According to HSE, YAl$_{3}$O$_{6}$ (yttrium aluminum oxide) [#15] has a theoretical VBM–CBM gap of 6.25 eV.

According to HSE, Y$_{3}$CoO$_{6}$ (yttrium cobalt oxide) [#36] has a theoretical VBM–CBM gap of 3.32 eV.

At the r²SCAN level, CaIrO3-type NaMgF$_{3}$ shows a theoretical VBM–CBM gap of 7.92 eV.

According to HSE, ordered Ba$_{0.5}$Ca$_{0.5}$Te$_{2}$ [#125] has a theoretical VBM–CBM gap of 0.85 eV.

According to HSE, CuPt-ordered GaAs$_{0.5}$P$_{0.5}$ [#160] has a theoretical VBM–CBM gap of 1.86 eV. In experiments on GaAs0.5P0.5 (alloy, F-43m), the band gap is 2.0 eV (300 K).

At the HSE level, half-Heusler LiMgP shows a theoretical VBM–CBM gap of 2.16 eV. Experimentally, it has a band gap of 2.43 eV (optical).

At the HSE level, ZrNF [#14] shows a theoretical VBM–CBM gap of 3.29 eV.

According to r²SCAN, D019 Fe$_{3}$Ga has a theoretical VBM–CBM gap of 0.00 eV.

According to r²SCAN, RbYO2 [R-3m] has a theoretical VBM–CBM gap of 4.15 eV.

At the HSE level, Ga$_{2}$SiSe [#122] shows a theoretical VBM–CBM gap of 1.78 eV.

According to an optimally tuned hybrid with spin-orbit coupling, K$_{2}$GeSe$_{3}$ [#2] has a theoretical VBM–CBM gap of 3.67 eV.

According to r²SCAN, spinel Cu$_{2}$GeO$_{4}$ has a theoretical VBM–CBM gap of 1.59 eV.